Calculated properties

- LiBGeO4 (space group I-4), (100) surface, 6.8 Å film: DFT-r2SCAN VBM depth below vacuum 5.9 eV
- PtS, (101) film, about 9 Å thick, with O for the outermost S: SCAN VBM depth below vacuum 5.4 eV
- ScAgS2 (space group R3m), (11-20) surface, 3.7 Å film: DFT-PBE VBM depth below vacuum 5.8 eV
- α-GeS, sheet, 2 ML: PBE0@PBE VBM depth below vacuum 5.5 eV; vs expt.: GeS (orthorhombic (GeS-type, Pnma)): ionisation energy = 5.7 eV (photoemission)
- AlN (space group Fm-3m), (110) surface, slab thickness = 7.2 Å: DFT (LDA) VBM depth below vacuum 4.7 eV; vs expt.: AlN (P63mc): ionisation energy = 9.5 eV (air-exposed epitaxial film, unchanged after sputter and anneal, synchrotron ARUPS)
- Janus PtSSe, sheet, 1-layer: DFT-PBEsol (remark: doubtful) VBM depth below vacuum 5.6 eV
- monoclinic GeAs, sheet, 1-layer: rev-vdW-DF2 VBM depth below vacuum 5.4 eV
- Ga2AlAs2Sb (space group P3m1), (11-20) surface, slab thickness = 4.2 Å: optB88-vdW VBM depth below vacuum 5.2 eV
- BaLa2HfO6 (space group P21/c), (001) surface, 8.7 Å film: DFT-PBEsol VBM depth below vacuum 4.0 eV
- Sc2InN3 (space group Immm), (001) surface, slab thickness = 14.5 Å: DFT-PBE VBM depth below vacuum 3.7 eV
- BiSbSeTe2 (space group R3m), sheet, 2 layers: r²SCAN+D3(BJ) (remark: doubtful) VBM depth below vacuum 4.9 eV
- 4H-SiC, (10-10) surface, film thickness: 10.7 Å, termination: H: DFT-HSE06 VBM depth below vacuum 5.6 eV
- ScZnAlO4 (space group R3m), (11-20) surface, slab thickness = 4.8 Å: DFT-PBE VBM depth below vacuum 5.6 eV
- Ag3In2BiO6 (space group C2/m), (010) surface, slab thickness = 5.1 Å: DFT-r2SCAN VBM depth below vacuum 4.9 eV
- ordered Ga0.5Al0.5As (space group Pmc21), (010) surface, slab thickness = 20.8 Å: PBE0@PBE VBM depth below vacuum 5.8 eV
- CsRbTiF6 (space group P3m1), (11-20) surface, 9.1 Å film: DFT-PBE VBM depth below vacuum 7.9 eV